DFT results

We ran DFT-r2SCAN on CaPtIn2 [Cmcm] and found that its highest zone-centre vibrational wavenumber excluding the longitudinal-optical (LO) shift is 196 cm^-1, its frequency of the lowest-lying optical mode is 69 cm^-1 and its frequency of Ca vibrating in phase with its periodic images is 157.1 cm^-1.
When Ti3SiO8 [I-42m] is calculated with DFT-r2SCAN, the highest zone-centre vibrational wavenumber excluding the longitudinal-optical (LO) shift is 895 cm^-1, the Raman scattering efficiency of the strongest peak in the 120–400 cm⁻¹ range is 307.7 10⁻⁹ per cm and steradian, the fraction of the full spectrum's integrated Raman intensity due to the strongest line from 120 to 400 cm⁻¹ is 16 % and the differential Raman cross-section per unit volume summed over all non-LO lines between 120 and 400 cm⁻¹ is 990.9 10⁻⁹ per cm and steradian.
We ran r2SCAN+rVV10 on calcite CaCO3 [R-3c] and found that its highest zone-centre vibrational wavenumber excluding the longitudinal-optical (LO) shift is 1446 cm^-1, its wavenumber of the most intense Raman band in the 120–400 cm⁻¹ region is 293 cm^-1, its Raman scattering efficiency of the strongest peak in the 120–400 cm⁻¹ range is 41.6 10⁻⁹ per cm and steradian, its fraction of the full spectrum's integrated Raman intensity due to the strongest line from 120 to 400 cm⁻¹ is 41 % and its differential Raman cross-section per unit volume summed over all non-LO lines between 120 and 400 cm⁻¹ is 52.4 10⁻⁹ per cm and steradian. In experiments on CaCO3 (calcite, R-3c), the highest zone-centre phonon is 1440 cm⁻¹ (powder, film, micro-Raman).
When Ba2Au17 [R-3m] is calculated with DFT-r2SCAN, the highest zone-centre vibrational wavenumber excluding the longitudinal-optical (LO) shift is 166 cm^-1, the frequency of the lowest-lying optical mode is 27 cm^-1 and the frequency of Ba vibrating in phase with its periodic images is 88.1 cm^-1.